K₅RbS₆ (space group Amm2) (-4.5% biaxial strain in the (100) plane) was studied in PBE, where its static dielectric constant equals 6.
Within PBE, ordered In₀.₅Ga₀.₅Sb (space group P3m1) is found to have a volume of 33 Å³ per atom.
Within SevenNet-0 (machine-learned potential), Cu2AsBr (space group P3m1) (+1.5% uniaxial strain along [11-20]) is found to have a volume of 21 Å³ per atom.
Within PBE, VCoSi (space group F-43m) is found to have a formation energy of -0.6 eV per atom.
Within PBE, NiFe (space group R3̄m) (-1.6% biaxial strain in the (0001) plane) is found to have a strain normal to the (0001) plane of 0.825 %.
Within PBE+U, BaSr₂V₃O₉ (space group C222₁) is found to have a lattice constant a of 5.682 Å, a lattice constant b of 9.717 Å and a lattice constant c of 13.87 Å.
laitakarite (Bi4Se3) (space group R-3m) was studied in rev-vdW-DF2, where its formation energy equals -0.3 eV per atom.
Within optB88-vdW, LaIBr (space group P6̄m2) (remark: doubtful) is found to have a density of states within about 0.4 eV of the Fermi level of 0.852 states/eV per atom.
Within SevenNet-l3i5 (machine-learned potential), PbZnS₂ (space group R3̄m) (remark: without LO-TO splitting) is found to have a highest zone-center phonon of 251 cm⁻¹.
In experiments on unstrained ScAlO3 (Pnma), the volume is 9.30 Å³/atom (283 K, diffraction). Within SevenNet-l3i5+D3(BJ) (machine-learned potential), ScAlO₃ (space group Cm) (+2% biaxial strain in the (100) plane) is found to have a volume of 11 Å³ per atom.
Within MACE-MPA-0 (machine-learned potential), KSc₂TaO₆ (space group P4mm) is found to have a volume of 13 Å³ per atom.
Ca2TiTaO6 (space group P4/mmm) was studied in PBE, where its volume equals 12 Å³ per atom.
Within PBEsol, Ag2S (space group Cmcm) (+2.4% biaxial strain in the (100) plane) is found to have a longest distance from Ag to its first shell of neighbours of 2.618 Å and a strain normal to the (100) plane of -1.700 %.
A 2D form of Li₄OI₂ (+1.5% biaxial strain in its plane) was studied in PW91, where its theoretical band gap equals 4.4 eV.
Within PBE, NaYBi (space group I4/mmm) (-4.5% biaxial strain in the (001) plane) is found to have a volume of 27 Å³ per atom.
Within PET-OMat-S (machine-learned potential), Ti3Nb2VN6 (space group Amm2) (-1.5% biaxial strain in the (001) plane) is found to have a volume of 10 Å³ per atom.